Computed values

trigonal GeSb4Se7 (P-3m1) by HSE06+D3 → calculated least direct gap 0.11 eV, calculated band gap with spin-orbit coupling 0.00 eV, density 6.23 g/cm³, energy above competing phases 25 meV/atom
rhombohedral Ba3Ga4O9 (R-3m) by hybrid DFT (HSE06) → calculated least direct gap 3.84 eV, calculated band gap with spin-orbit coupling 3.77 eV
rhombohedral CaMgS2 (R-3m) by hybrid DFT (HSE06) → calculated least direct gap 4.75 eV
Nb3SBr7 (P3m1) by r²SCAN+rVV10 → calculated least direct gap 0.95 eV
rhombohedral BaZr(BO3)2 (R-3c) by hybrid DFT (HSE06) → calculated least direct gap 6.03 eV, calculated band gap with spin-orbit coupling 6.03 eV
orthorhombic SrPb2Cl6 (Pnnm) by hybrid DFT (HSE06) → calculated least direct gap 4.45 eV, calculated band gap with spin-orbit coupling 3.62 eV
tetragonal KInSe2 (I-42d) by hybrid DFT (HSE06) → calculated least direct gap 2.21 eV, calculated band gap with spin-orbit coupling 2.18 eV; vs observed: KInSe2 (C2/c): band gap = 2.71 eV (film, UV/visible spectroscopy)
monoclinic Cd3Zn2TeSe4 (C2) by hybrid DFT (HSE06) → calculated least direct gap 1.69 eV
hexagonal CaP (P-62m) by hybrid DFT (HSE06) → calculated least direct gap 1.74 eV
monoclinic Cu2ZnSiTe2S2 (C2) by DFT (r2SCAN) → calculated least direct gap 1.11 eV
cubic double perovskite Sr2AlSbO6 by hybrid DFT (HSE06) → calculated least direct gap 4.23 eV
monoclinic Zn2InPN4 (Pc) by hybrid DFT (HSE06) → calculated least direct gap 3.07 eV
Ca4Al2Si2O11 (C2) by PBE0 → calculated least direct gap 7.35 eV, density 3.62 g/cm³, energy above competing phases 54 meV/atom
cubic Cs3VSe4 (I-43m) by DFT (r2SCAN) → calculated least direct gap 1.69 eV
Cu2CdSiTe2Se2 (Fmm2) by hybrid DFT (HSE06) → calculated least direct gap 1.18 eV, calculated band gap with spin-orbit coupling 1.06 eV
Ag2BeSnS4 (I-42m) by hybrid DFT (HSE06) → calculated least direct gap 1.46 eV
trirutile MgTa2O6 by hybrid DFT (HSE06) → calculated least direct gap 4.48 eV; vs observed: optical gap = 4.28 eV (at an unstated temperature, from the absorption edge in transmission, on a single crystal)
orthorhombic BeSiAs2 (Pna2_1) by r²SCAN+rVV10 → calculated least direct gap 1.40 eV
β-Mg3As2 (P-3m1) by r²SCAN+rVV10 → calculated least direct gap 1.70 eV; vs observed: Mg3As2 (cubic, Ia-3): band gap = 2.6 eV
orthorhombic CdZn2O3 (Cmc2_1) by hybrid DFT (HSE06) → calculated least direct gap 1.86 eV
tetragonal Ag2InGaS4 (I-4) by hybrid DFT (HSE06) → calculated least direct gap 1.85 eV, calculated band gap with spin-orbit coupling 1.85 eV
monoclinic K2Zn3SnP4 (Cm) by hybrid DFT (HSE06) → calculated least direct gap 0.91 eV, calculated band gap with spin-orbit coupling 0.91 eV
KGe2N3 (Cmc21) by hybrid DFT (HSE06) → calculated least direct gap 3.33 eV, calculated band gap with spin-orbit coupling 3.33 eV
tetragonal Ga2SbP (P-4m2) by hybrid DFT (HSE06) → calculated least direct gap 0.82 eV, calculated band gap with spin-orbit coupling 0.63 eV, density 4.97 g/cm³, energy above competing phases 78 meV/atom
tetragonal Rb3Br2Cl (I4/mmm) by hybrid DFT (HSE06) → calculated least direct gap 5.64 eV, calculated band gap with spin-orbit coupling 5.47 eV
cubic Nd3Au3Sb4 (I-43d) by HSE06+D3 (remark: 4f levels left out) → calculated least direct gap 1.13 eV
orthorhombic perovskite ScVO3 by hybrid DFT (HSE06) → calculated least direct gap 2.77 eV, density 4.66 g/cm³, energy above competing phases 49 meV/atom
tetragonal scheelite BiVO4 (I41/a) by hybrid DFT (HSE06) → calculated least direct gap 3.49 eV, density 7.08 g/cm³, energy above competing phases 25 meV/atom; vs observed: BiVO4 (pucherite, Pbcn): density = 6.57 g/cm³
β-CdP2 (P43212) by hybrid DFT (HSE06) → calculated least direct gap 2.30 eV, calculated band gap with spin-orbit coupling 2.13 eV; vs observed: band gap = 2.02 eV (single crystal, 293 K), band gap = 2.06 eV (single crystal, 300 K)
hexagonal KZnSb (P6_3/mmc) by hybrid DFT (HSE06) → calculated least direct gap 1.42 eV
cubic Bi12SnO20 (I23) by hybrid DFT (HSE06) → calculated least direct gap 4.04 eV, calculated band gap with spin-orbit coupling 3.32 eV, density 9.00 g/cm³, energy above competing phases 23 meV/atom; vs observed: band gap = 2.86 eV (powder, 295 K, diffuse reflectance)
monoclinic Ca5Ti2N6 (C2/c) by hybrid DFT (HSE06) → calculated least direct gap 2.81 eV